We ran r2SCAN meta-GGA on hcp Ru and found that its density of states within about 0.2 eV of the Fermi level is 0.762 states/eV per atom and its mean Fermi velocity is 7.066 10⁵ m/s.
We ran GGA-PBEsol on Y2Mn2CSi2 (C2/m) (spins ferromagnetic) and found that its volume is 15.2 Å³ per atom.
We ran CHGNet 0.3.0 (machine-learned potential) on Hf₅N₄ (I4/m) (biaxially strained by -2.4% in the (110) plane) and found that its volume is 12.6 Å³ per atom.
In the lab, La3Ni2O7 (Cmcm) shows an ordered moment of 0.66 μB (powder, for Ni, 4 K, muon spin rotation). When La3Ni2O7 (I4/mmm) is calculated with r²SCAN-L, the density of states within about 0.4 eV of the Fermi level is 0.163 states/eV per atom, the spin polarisation near the Fermi level is 26.48 % and the largest spin moment on one atom is 1.248 μB.
When unstrained CeRu2As2 (I4/mmm) is measured, the saturation moment per atom is 0.234 μB (powder, in a saturating field, along c, 2 K, high-field magnetisation along the easy axis). When CeRu₂As₂ (I4/mmm) (biaxially strained by -1% in the (001) plane) is calculated with r2SCAN meta-GGA, the net moment is 0.13 μB per atom.
We ran EV93 on Li₃SbS₄ (I4/mmm) (external pressure of 3 GPa) (remark: doubtful: the average over energy may be far from the value at the Fermi level itself, and can even change the other way) and found that its density of states within about 0.2 eV of the Fermi level is 0.463 states/eV per atom.
When Pd₂CuGa (P4/mmm) (biaxially strained by -1.6% in the (001) plane) is calculated with r2SCAN meta-GGA, the lattice constant a is 3.920 Å, the lattice constant c is 3.543 Å, the density is 10.56 g/cm³, the mean distance to the nearest neighbour is 2.642 Å, the shortest distance from Pd to its first shell of neighbours is 2.642 Å and the longest distance from Pd to its first shell of neighbours is 2.772 Å.
When Co₃Cu₇ (Cm) is calculated with GGA-PBEsol, the energy of formation is 0.10 eV per atom.
When Ni₃Cu₂ (R3̄m) is calculated with GGA-PBEsol, the lattice constant a is 2.471 Å, the lattice constant c is 30.39 Å, the density is 9.399 g/cm³ and the mean distance to the nearest neighbour is 2.454 Å.
We ran DFT-LDA on Fe₄CoIn₂ (R3̄m) (uniaxial [0001] strain of +1.5%) and found that its density of states within about 0.2 eV of the Fermi level is 0.689 states/eV per atom, its spin polarisation near the Fermi level is -16.42 % and its largest spin moment on one atom is 2.424 μB.
When BaCaBiBr (R3̄m) (uniaxial [11̄00] strain of -3%) is calculated with WC, the mean electron mass is 0.22 electron masses.
When V₅Al₂C₃ (R3̄m) is calculated with SevenNet-l3i5 (machine-learned potential), the energy of formation is -0.56 eV per atom.